Simulation summary

When Nb$_{10}$Ta$_5$ScC$_8$ in Pm (near pair) is calculated with HISS (remark: doubtful: it includes the strain energy of another functional's geometry), the interaction energy of the pair (negative for attraction) is 0.307 eV.

We ran r2SCAN+rVV10 on the (010) face of GaInS$_2$ in P2$_1$/m (7.3 Å thick layer) and found that its surface energy is 0.38 J/m2.

When the (10$\bar{1}$0) face of Co$_3$Mn$_2$Ge in P$\bar{3}$m1 (3.5 Å thick layer) is calculated with PBEsol+DMFT, the largest lasting moment of a d shell in the paramagnet is 3.950 μB and the largest instantaneous moment of a d shell is 4.030 μB.

When an Y$_{\mathrm{Lu}}$ center (site 2 of 2) in lutetium orthosilicate in P2$_1$/c (1 in every 8 substituted) is calculated with DD-r2SCANH, the calculated widest gap near the Fermi level is 7.847 eV and the calculated gap between filled and empty levels is 7.847 eV. Experiment gives undoped Lu2SiO5 (C2/c) an optical gap of 6.6 eV (8 K).

We ran HSE03 on Pd substituting for Cu (next to 8 Al, 5 Cu and 1 Ir) in IrCo4Cu3Al8 in Pmm2 (1 in 6) and found that its density of states within about 0.4 eV of the Fermi level is 0.236 states/eV per atom, its spin polarisation near the Fermi level is 1.77 %, its net spin moment of the cell is 6.627 μB and its largest spin moment on one atom is 1.285 μB.

We ran r²SCAN on Zn$_7$MgSeTe$_7$ in Pmm2 and found that its hole mass (harmonic mean over directions) is 0.253 m_e, its shear modulus (Hill average) is 23.78 GPa, its Young's modulus (Hill average) is 61.50 GPa, its energy of mixing from Mg8SeTe7 and Zn8SeTe7 in the Pmm2 structure is -7.945 meV/atom, its Poisson's ratio (Hill average) is 0.293 and its longitudinal speed of sound in a polycrystal is 3.908 km/s.

We ran r²SCAN on an As$_{\mathrm{Si}}$ center in D88 Zr$_5$Si$_3$ (1 in every 12 substituted) and found that its lattice constant a is 7.997 Å, its lattice constant c is 5.572 Å, its mean distance from the doped site to its 11 nearest neighbours is 2.953 Å and its change in volume per atom is 0.064 %.

We ran HSE on the (110) face of Al$_3$Cu$_2$CoZrHf$_2$ in Amm2 (5.6 Å thick layer) and found that its calculated band gap is 0.00 eV.

When a (0001) film of CrCo3 (about 8 Å thick, with Fe for the outermost Co) is calculated with r²SCAN (remark: doubtful), the calculated band gap is 0.00 eV.

When the (100) face of NiFeCaSi$_2$ in I$\bar{4}$m2 (7.7 Å thick layer) is calculated with GGA-PBEsol, the magnetic moment is 0.12 μB/atom.

When a neutral Cd-on-Zn antisite (site 1 of 2) in CdHgZnS3 in Pmm2 (24-atom cell) is calculated with GGA-PBEsol, the calculated widest gap near the Fermi level is 0.595 eV and the calculated gap between filled and empty levels is 0.595 eV.

When Zn$_3$Pd in I4/mmm is calculated with r²SCAN, the volume is 13.9 Å³/atom.

We ran GGA-PBEsol on the (110) face of SnAg$_4$ in I4/m (4.6 Å thick layer) and found that its work function is 4.13 eV.

We ran GGA-PBEsol on Bi substituting for Si in CaZrSi2O7 in C2 (1 in 6) and found that its substitution energy is 7.40 eV.

When a neutral V$_{\mathrm{Sn}}$ center (next to 6 As) in Sn$_2$AsTe in P$\bar{3}$m1 (36-atom simulation cell, with respect to the elemental phases) is calculated with MACE-MPA-0 (machine-learned potential), the formation energy is 1.05 eV.

When Co substituting for Ni in MgNi2O4 in Cmcm (1 in 12) is calculated with HSE, the density of states within about 0.4 eV of the Fermi level is 0.051 states/eV per atom, the spin polarisation near the Fermi level is 100 %, the net spin moment of the cell is 11 μB and the largest spin moment on one atom is 1.503 μB.

We ran HSE03 on the (100) face of strontium zincate in Pnma (11.6 Å thick layer) (remark: doubtful: the cells may differ in a second way, such as a distortion that only some of them made, so their differences needn't come from the stated change) and found that its calculated smallest direct gap is 2.365 eV. In experiments on SrZnO2 (Pnma), the band gap is 3.95 eV (nanostructure, optical absorption edge).

We ran GGA-PBEsol on a Cu$_{\mathrm{Fe}}$ center in CoFe$_3$Nb$_2$ in P6$_3$/mmc (1 in every 18 substituted) and found that its density of states within about 0.4 eV of the Fermi level is 1.307 states/eV per atom, its spin polarisation near the Fermi level is 4.36 %, its net spin moment of the cell is 13.99 μB and its largest spin moment on one atom is 1.159 μB.

We ran r²SCAN on a neutral V$_{\mathrm{Pd}}$ center (site 2 of 2) in Pd$_6$PtCr in P4/mmm (supercell size: 32 atoms) (remark: doubtful) and found that its net spin moment of the cell is 8.636 μB.

When Rb2Na2Cu2SbP in Pm is calculated with GGA-PBEsol, the volume is 26.0 Å³/atom.

When SnCu$_2$Cl$_6$ in R$\bar{3}$ is calculated with HSEsol, the calculated smallest direct gap is 2.265 eV.

When an As$_{\mathrm{V}}$ center in Co$_3$V in Pm$\bar{3}$m (1 in every 8 substituted) is calculated with optPBE-vdW, the density of states within about 0.4 eV of the Fermi level is 1.014 states/eV per atom.

We ran MACE-MPA-0 (machine-learned potential) on CuKH$_2$ in C2/m and found that its volume is 15.6 Å³/atom.

We ran MACE-MPA-0 (machine-learned potential) on Hf2Zr2C3 in P-1 and found that its shear modulus (Hill average) is 116.7 GPa, its Young's modulus (Hill average) is 291.4 GPa, its Poisson's ratio (Hill average) is 0.248, its longitudinal speed of sound in a polycrystal is 6.100 km/s, its transverse speed of sound in a polycrystal is 3.530 km/s and its elastic Debye temperature is 477.6 K.

We ran GGA-PBEsol on InFrO$_2$ in I$\bar{4}$2d (remark: without LO-TO splitting) and found that its highest zone-center phonon is 657 cm-1.

We ran HSE on the (10$\bar{1}$0) face of Ag$_2$RhMg$_3$ in P$\bar{3}$m1 (3.9 Å thick layer) (remark: doubtful) and found that its work function is 3.27 eV.

We ran N12-SX on cadmium(II) sulfide in R3m and found that its calculated smallest direct gap is 2.275 eV. In the lab, CdS (wurtzite, P63mc) shows a band gap of 2.42 eV (at Γ).

We ran vdW-DF3-opt2 on a neutral C$_{\mathrm{i}}$ center in W$_3$Ta$_2$C$_5$ in P$\bar{6}$m2 (supercell size: 40 atoms) and found that its density of states within about 0.4 eV of the Fermi level is 0.324 states/eV per atom.

We ran r²SCAN on Ni$_5$Pd$_2$Fe in C2/m and found that its lattice constant a is 5.605 Å, its lattice constant b is 14.91 Å, its lattice constant c is 2.606 Å, its density is 9.665 g/cm³, its mean distance to the nearest neighbour is 2.468 Å and its mean distance from Fe to its 12 nearest neighbours is 2.477 Å.

We ran r²SCAN on GaRu$_4$Zr$_3$ in P4/mmm and found that its density of states within about 0.4 eV of the Fermi level is 0.277 states/eV per atom.

When Au$_{15}$Pt in P$\bar{6}$m2 is calculated with HSE, the density of states within about 0.4 eV of the Fermi level is 0.269 states/eV per atom.

We ran HSE on the (110) face of Pd$_4$RuTi$_3$ in P4/mmm (11.2 Å thick layer) and found that its work function is 4.36 eV.